Computed values

PBE run on Be2Zn2S3Se [P3m1, no. 156] finished: cell volume per atom = 18 A^3/atom
PET-OMat-S (machine-learned potential) run on AgCl [Pm-3m] finished: cell volume per atom = 20 A^3/atom; vs measured: AgCl (Fm-3m): volume 21.33 Å³/atom (diffraction)
MACE-MPA-0 (machine-learned potential) run on In8O8STe3 [P4/mmm] finished: cell volume per atom = 17 A^3/atom
PBE run on PdRu3GeSi3 [Pm, no. 6] finished: cell volume per atom = 14 A^3/atom
PBE run on AlInGa6Sb6As2 [Imm2, no. 44], -1.6% uniaxial strain along [010] finished: cell volume per atom = 29 A^3/atom
PET-OMat-S (machine-learned potential) run on YZr2Ni3Al3 [Cm, no. 8] finished: cell volume per atom = 17 A^3/atom
PBE+U run on CuMnP2O7 [P21, no. 4] finished: cell volume per atom = 13 A^3/atom
SevenNet-0 (machine-learned potential) run on In3ScO6 [R32, no. 155] finished: cell volume per atom = 13 A^3/atom
PET-MAD-S 1.6 (machine-learned potential) run on Zr3TiO8 [I-42m, no. 121] finished: cell volume per atom = 11 A^3/atom
Stillinger-Weber (force field) run on Cd3ZnS3Se [R3m, no. 160] finished: cell volume per atom = 24 A^3/atom
r²SCAN+rVV10 run on In3Ga3Se5Te [Cm, no. 8] finished: cell volume per atom = 28 A^3/atom
PET-OMAD-S (machine-learned potential) run on GaAlN2 [P3m1, no. 156], P3m1 order with 12% unlike pairs finished: cell volume per atom = 11 A^3/atom